First-principles data

1. GaAlN2 (P3m1): GGA-PBEsol volume per atom 11 A^3/atom
2. ordered Cs$_{0.5}$Rb$_{0.5}$GaS$_2$ (C2): SevenNet-0+D3(BJ) (machine-learned potential) volume per atom 29 A^3/atom
3. AsGa$_4$N$_3$ (Amm2): GGA-PBEsol volume per atom 14 A^3/atom
4. Ga5BAs6 (P31m): MACE-MPA-0 (machine-learned potential) volume per atom 22 A^3/atom
5. ordered Sn$_{0.5}$Si$_{0.5}$O$_2$ (C2): GGA-PBE volume per atom 19 A^3/atom
6. γ-trigermanium tetranitride: GGA-PBEsol volume per atom 10 A^3/atom
7. Hf$_3$MoN$_4$ (Pmn2$_1$): DFT-LDA volume per atom 11 A^3/atom
8. AlGaO$_3$ (R3m): GGA-PBEsol volume per atom 10 A^3/atom
9. Al$_3$As$_2$P (P3m1): GGA-PBE volume per atom 23 A^3/atom
10. Si3C5 (P-43m): MEAM (force field) volume per atom 9 A^3/atom
11. TaW$_5$ (P2/m): DFT-LDA volume per atom 16 A^3/atom
12. CuPt-type GaAs$_{0.5}$Sb$_{0.5}$: MACE-MPA-0 (machine-learned potential) volume per atom 27 A^3/atom
13. MoReS$_4$ (Pm): PBE+D3(BJ) volume per atom 17 A^3/atom
14. HMoV (Cm): GGA-PBE volume per atom 11 A^3/atom
15. CuGaS$_2$ (copper thiogallate) (P3m1): PET-OMat-S (machine-learned potential) volume per atom 19 A^3/atom; vs expt.: CuGaS2 (I-42d): volume = 18.75 Å³/atom (diffraction)
16. LuAu2In (Fm-3m): CHGNet 0.3.0 (machine-learned potential) volume per atom 21 A^3/atom; vs expt.: volume = 19.84 Å³/atom (diffraction)